DFT results

CuKS4Y2 in Cmcm, -0.5% (001) biaxial strain by PET-OMAD-S+D3(BJ) (machine-learned potential) -> V/N 21 A^3/atom [measured: unstrained CuKS4Y2 (Cmcm): volume 22.50 Å³/atom (diffraction)]
rock-salt TiN in Fm-3m, -0.8% uniaxial strain along [111] by GFN1-xTB (tight binding) -> V/N 9 A^3/atom [measured: unstrained TiN (Fm-3m): volume 9.49 Å³/atom (diffraction)]
GeO4Si in Cmmm, +0.8% (001) biaxial strain by rigid-ion Morse (force field) -> V/N 9 A^3/atom
PbSrTa2O6 in P4/mmm by GGA-PBEsol -> V/N 13 A^3/atom
GeIrPdSi in Pm, -2.4% (100) biaxial strain by MACE-MPA-0 (machine-learned potential) -> V/N 15 A^3/atom
MnNi3 in P4/mmm by GGA-PBEsol -> V/N 11 A^3/atom [measured: MnNi3 (Pm-3m): volume 11.60 Å³/atom (diffraction)]
Al3As4Ga in P-3m1, -1.2% (11-20) biaxial strain by PET-MAD-S 1.6 (machine-learned potential) -> V/N 18 A^3/atom
O2PbSeZr in P4mm, +2% (100) biaxial strain by GGA-PBE -> V/N 21 A^3/atom